Computed values

KGeBrF2 (P21/m) by perturbation theory for the dielectric response (r2SCAN) -> ε∞ (polaron model input) 2.90
Mo2ReTc (P4_2/mmc, #131) by GGA-PBEsol -> logarithmic average phonon frequency ω_log 15.0 meV, London magnetic penetration depth of the defect-free crystal 54 nm, clean-limit coherence length 12 nm, Fermi-surface variation of the superconducting energy gap Δ 28 %, λ⟨ω²⟩ 413 meV²
N2OTi3 (Immm, #71) by r²SCAN -> magnetization M 0.00 μ_B/atom
Ag2Te (P2_1/c, #14) by HSE -> atomic volume 26.3 Å³ per atom; vs experimental value: volume 22.61 Å³/atom (diffraction)
GaO4Sb (P-42_1m, #113) by r²SCAN -> conduction-band effective mass 0.26 m0
AlLiZn2 (P-3m1, #164) by r²SCAN -> ρ(300 K) 8.2 μΩ·cm
AuK3S3 (P4_2/mnm, #136) by r2SCAN+rVV10 -> density 3.34 g cm⁻³, formation energy with respect to competing phases 89 meV/atom, cohesive energy 3.17 eV per atom
BiF4Tl (P2_1/m, #11) by rev-vdW-DF2 -> magnetization M 0.00 μ_B/atom